Comparing methods with experiment: volume

### CoP4O11 (P21/c)
| source | value | notes |
|---|---|---|
| r²SCAN+U | 13.12 Å³/atom | calculated |
| measured | 12.88 Å³/atom | diffraction |

### C2H10F4MoN2O2 (P-1)
| source | value | notes |
|---|---|---|
| r²SCAN+U+rVV10 | 8.72 Å³/atom | calculated |
| measured | 9.15 Å³/atom | 100 K, diffraction |

### CH4AgClN2S (Pbca)
| source | value | notes |
|---|---|---|
| r²SCAN+rVV10 | 12.17 Å³/atom | calculated |
| measured | 12.47 Å³/atom | 100 K, diffraction |

### C10H4N2S2 (P21/c)
| source | value | notes |
|---|---|---|
| PET-OMat-S+D3(BJ) (machine-learned potential) | 12.06 Å³/atom | calculated |
| rVV10 | 12.18 Å³/atom | calculated |
| r²SCAN+D4 | 12.29 Å³/atom | calculated |
| measured | 12.86 Å³/atom | 293 K, diffraction |

### eringaite (Ca3Sc2Si3O12)
| source | value | notes |
|---|---|---|
| hybrid DFT (HSE06) | 11.49 Å³/atom | calculated |
| DFT (r2SCAN) | 11.47 Å³/atom | calculated |
| r²SCAN+rVV10 | 11.37 Å³/atom | calculated |
| measured | 11.49 Å³/atom | diffraction |
| measured | 11.40 Å³/atom | diffraction |

### C10H24N2NiO6 (C2)
| source | value | notes |
|---|---|---|
| r²SCAN+rVV10 | 8.51 Å³/atom | calculated |
| measured | 8.98 Å³/atom | 293 K, diffraction |

### gamma-Ni31Si12
| source | value | notes |
|---|---|---|
| DFT (PBE) | 11.03 Å³/atom | calculated |
| DFT (PBEsol) | 10.61 Å³/atom | calculated |
| DFT (r2SCAN) | 10.65 Å³/atom | calculated |
| measured | 11.01 Å³/atom | diffraction |

### Pr4Ga2O9 (P21/c)
| source | value | notes |
|---|---|---|
| DFT (r2SCAN) | 15.99 Å³/atom | calculated |
| measured | 15.62 Å³/atom | 295 K, diffraction |

### UH8C6O6 (P-1)
| source | value | notes |
|---|---|---|
| DFT (r2SCAN) | 11.25 Å³/atom | calculated |
| r²SCAN+rVV10 | 10.19 Å³/atom | calculated |
| measured | 10.54 Å³/atom | 293 K, diffraction |

### KAs4O6I (P6/mmm)
| source | value | notes |
|---|---|---|
| DFT (PBE) | 19.95 Å³/atom | calculated |
| DFT (r2SCAN) | 18.75 Å³/atom | calculated |
| DFT-LDA | 17.34 Å³/atom | calculated |
| measured | 18.35 Å³/atom | diffraction |
| measured | 18.45 Å³/atom | diffraction |

### C6H12N2O8S2 (P-1)
| source | value | notes |
|---|---|---|
| r²SCAN+rVV10 | 9.37 Å³/atom | calculated |
| measured | 9.62 Å³/atom | 100 K, diffraction |

### Rb2PaF7 (C2/c)
| source | value | notes |
|---|---|---|
| r²SCAN+rVV10 | 16.14 Å³/atom | calculated |
| DFT (r2SCAN) | 16.59 Å³/atom | calculated |
| measured | 16.35 Å³/atom | 100 K, diffraction |

### SmSF (P4/nmm)
| source | value | notes |
|---|---|---|
| SevenNet-l3i5 (machine-learned potential) | 17.5 Å³/atom | calculated |
| MACE-MPA-0 (machine-learned potential) | 17.52 Å³/atom | calculated |
| DFT (PBE) | 17.51 Å³/atom | calculated |
| measured | 17.29 Å³/atom | diffraction |
| measured | 17.18 Å³/atom | diffraction |

### C3H6BiN9O (P21/c)
| source | value | notes |
|---|---|---|
| r²SCAN+rVV10 | 11.17 Å³/atom | calculated |
| measured | 11.71 Å³/atom | 173 K, diffraction |

### C10H4N2S2 (P-1)
| source | value | notes |
|---|---|---|
| DFT-LDA | 11.01 Å³/atom | calculated |
| HSE06+D3(BJ) | 12.48 Å³/atom | calculated |
| rVV10 | 12.3 Å³/atom | calculated |
| measured | 12.78 Å³/atom | 173 K, diffraction |

### C6H5F4NO3S (P21/c)
| source | value | notes |
|---|---|---|
| r²SCAN+rVV10 | 10.6 Å³/atom | calculated |
| measured | 11.78 Å³/atom | 293 K, diffraction |